DFT results

PW91 run on Au2 C1 Na4 S1 (#38) finished: theoretical E_gap = 0.00 eV
DFT-LDA run on ordered WS1.5Se0.5, ultrathin sheet, uniaxially strained by +3% along a shortest lattice vector finished: theoretical direct gap Eg,dir = 1.757 eV
RPBE run on TaNbVN3 (P-6m2), P-6m2 order with 14% unlike pairs (remark: doubtful: it includes the strain energy of another functional's geometry) finished: energy difference ΔE with respect to the P3m1 ordered configuration = -0.039 meV atom⁻¹
GFN1-xTB (tight binding) run on SnPt3S2Se6, sheet, +0.8% uniaxial strain along a shortest lattice vector finished: total energy per atom referenced to zero strain = 0.393 meV atom⁻¹, 2D uniaxial stress σ (positive in tension) = 0.413 N/m
WC run on titanium monosilicide (#65) (remark: without LO-TO splitting) finished: maximum zone-center phonon frequency (no LO-TO splitting) = 365 1/cm
GGA-PBE run on ordered ZnS0.875Se0.125 (#156), -1.5% (0001) biaxial strain finished: εzz (z normal to the (0001) plane) = 0.914 %
r²SCAN run on A15 Mo3Ga, uniaxial [001] strain of -0.75% finished: electronic density of states near the Fermi level (within about 0.2 eV) = 0.423 states/eV per atom, total energy per atom referenced to zero strain = 1.111 meV atom⁻¹, uniaxial stress (tension positive) = -2.996 GPa
GGA-PBEsol run on In1 N6 Sc4 Y1 (#5) finished: CBM effective mass = 0.33 m_0
PET-MAD-S 1.6 (machine-learned potential) run on Al1 N1 V1 (#129) finished: softest optical mode frequency at q = 0 (negative if unstable) = 95.05 1/cm
GGA-PBE run on CaCdF4 (R-3m), +2.25% biaxial strain in the (10-10) plane (remark: doubtful) finished: directionally averaged hole effective mass (harmonic mean) = 3.917 m_0
r²SCAN run on Cs2MnSe2 (Ibam), on the lattice of Cs2MnTe2 finished: net magnetic moment μ = 1.00 μB per atom
r2SCAN+rVV10 run on BN (P-6m2), -1% biaxial strain in the (0001) plane finished: theoretical direct gap Eg,dir = 5.178 eV; vs experimental value: BN (hexagonal (layered), P63/mmc): smallest direct gap 6.42 eV (film, 300 K, photocurrent excitation spectroscopy)
r2SCAN0 run on Pb2ZrTiO6 (Fm-3m) finished: theoretical E_gap = 4.89 eV
GGA-PBEsol run on Ag1 I2 Rb1 (#164), pressure: 4 GPa finished: (V − V0)/V0 = -11.79 %
GGA-PBEsol run on sodium tetrathioarsenate (#217), using the Na3PS4 cell parameters finished: softest optical mode frequency at q = 0 (negative if unstable) = 80.71 1/cm, direction-averaged optical dielectric constant = 4.954, orientationally averaged refractive index in the long-wavelength limit = 2.226, birefringence n∥ − n⊥ relative to the optic axis = 0.000
GGA-PBEsol run on tricalcium diphosphide (#164), uniaxial [11-20] strain of +2% (remark: without LO-TO splitting) finished: maximum zone-center phonon frequency (no LO-TO splitting) = 270 1/cm
GGA-PBE run on In2Ga (P-62m) finished: formation enthalpy = 0.04 eV atom⁻¹
r²SCAN run on bismuth vanadium tetraoxide (#115) finished: Fermi-level density of states = 0.150 states/eV per atom
GW (G0W0@PBE) run on alpha-B (R-3m), +3% uniaxial strain along [1-100] finished: theoretical E_gap = 2.04 eV; vs experimental value: unstrained B (phase not stated): band gap 1.55 eV (298 K)
GGA-PBEsol run on AuCuNiSn (F-43m) finished: electronic density of states near the Fermi level (within about 0.2 eV) = 0.464 states/eV per atom, mean magnitude of the group velocity on the Fermi surface = 7.110 10⁵ m/s
GGA-PBEsol run on ordered Bi2S0.5Se2.5, ultrathin sheet finished: E_vac − E_CBM = 5.11 eV
GGA-PBEsol run on Ag2 Cu1 Sn1 (#31), +0.8% (100) biaxial strain finished: length of lattice vector a = 4.561 Å, lattice parameter b = 5.016 Å, length of lattice vector c = 5.905 Å, mass density = 9.785 g cm⁻³, mean nearest-neighbor separation = 2.809 Å, shortest Cu–X distance (X in the first shell) = 2.805 Å
PET-OMat-S (machine-learned potential) run on TaN (P63/mmc), on the lattice of HfN (remark: without LO-TO splitting) finished: maximum zone-center phonon frequency (no LO-TO splitting) = 607 1/cm
LDA (VWN) run on Ni1 Si1 Ta1 (#216) finished: electronic density of states near the Fermi level (within about 0.2 eV) = 0.730 states/eV per atom, mean magnitude of the group velocity on the Fermi surface = 3.825 10⁵ m/s
GLLB-SC run on CsCu2Br3 (Cmcm), on the lattice of CsCu2I3 finished: directionally averaged hole effective mass (harmonic mean) = 2.099 m_0
DFT-LDA run on Al6 Nb4 Si3 Zn3 (#25) (remark: doubtful: it includes the strain energy of another functional's geometry) finished: formation enthalpy = -0.37 eV atom⁻¹
HSE run on Bi3 S1 Sb3 Se2 Te6, ultrathin sheet, uniaxial strain εyy = +4.5%, y in-plane and ⊥ shortest lattice vector (remark: doubtful) finished: E_vac − E_CBM = 5.10 eV
r²SCAN run on Al2 La1 O6 Y1 (#155) (remark: doubtful) finished: directionally averaged hole effective mass (harmonic mean) = 1.032 m_0
WC run on Ce1 Sn3 (#221) (remark: doubtful) finished: mean magnitude of the group velocity on the Fermi surface = 2.929 10⁵ m/s
HSE06@PBE run on Al2 As3 Ga1 (#44), pressure: 4.5 GPa finished: theoretical direct gap Eg,dir = 2.376 eV
GGA-PBE run on C1 Ru1 Zr1 (#189), +1.2% (11-20) biaxial strain finished: cell volume per atom = 12.9 A^3/atom
SevenNet-l3i5 (machine-learned potential) run on Cu1 In1 Pt1 Sn1 (#216) finished: softest optical mode frequency at q = 0 (negative if unstable) = 34.76 1/cm